Simulation summary

At the DFT-HSE06 level, Ca4MgTe5 (space group R-3m) shows a volume of 31.1 Å³/atom.
Experimentally, BiSCl (Pnma) has a volume of 25.79 Å³/atom (diffraction). According to r2SCAN+D3(BJ), BiSCl (space group P3m1) has a volume of 28.0 Å³/atom.
According to PET-OMat-S+D3(BJ) (machine-learned potential), COS (space group R3m) (at a pressure of 1 GPa) has a volume of 19.1 Å³/atom.
According to PET-MAD-S 1.6 (machine-learned potential), Ba2NiPtRu2Ge4 (space group P-4m2) (+1.5% biaxial strain in the (001) plane) has a volume of 21.7 Å³/atom.
According to DFT-r2SCAN, YZr2Ge4 (space group Immm) has a volume of 20.2 Å³/atom.
According to PET-OMat-S (machine-learned potential), TaNb6WC4 (space group P3m1) (at a pressure of 2 GPa) has a volume of 13.9 Å³/atom.
Experiment gives CrB (Cmcm) a volume of 8.50 Å³/atom (diffraction). At the DFT-r2SCAN level, tetragonal CrB shows a volume of 8.2 Å³/atom.
At the DFT-r2SCAN level, MgSn (space group Pm-3m) shows a volume of 23.7 Å³/atom.
According to HISS+SOC, VWB4 (space group Pmmm) has a volume of 8.1 Å³/atom.
At the r2SCAN+rVV10 level, Sn3Ge5Se8 (space group P1) shows a volume of 25.1 Å³/atom.
According to DFT-HSE06, ZrCuGa (space group P6_3/mmc) has a volume of 16.7 Å³/atom.
According to DFT-r2SCAN, Hf3Nb (space group Cmcm) has a volume of 21.1 Å³/atom.
At the DFT-r2SCAN level, Cd5OTe4 (space group I-4m2) shows a volume of 30.2 Å³/atom.
At the PET-OMat-S (machine-learned potential) level, AlAg3Cu4 (space group Pmm2) shows a volume of 14.4 Å³/atom.
According to PET-MAD-S 1.6 (machine-learned potential), MgAu4In2 (space group I4/mmm) has a volume of 20.5 Å³/atom.
At the PET-MAD-S 1.6 (machine-learned potential) level, InScSe2 (space group C2/m) shows a volume of 26.1 Å³/atom.